DFT results

With PET-OMAD-S (machine-learned potential), we obtain for Al3B5Sb5As3 in #156 (remark: without LO-TO splitting) a highest Γ-point phonon frequency of 632 cm^-1.
With HSE06+D3(BJ), we obtain for C8H6N2S6 in #14 a volume per atom of 13 Å3/atom. Experiment gives it a volume of 13.60 Å³/atom (150 K, diffraction).
With TM, we obtain for Ti2FeN in P63/mmc a calculated bandgap of 0.0 eV.
Calculations on Ce2IrRh5B2 in I4/mmm with DFT (PBEsol) (remark: doubtful) yield a N(E) within ~0.2 eV of EF of 2.118 states/eV per atom.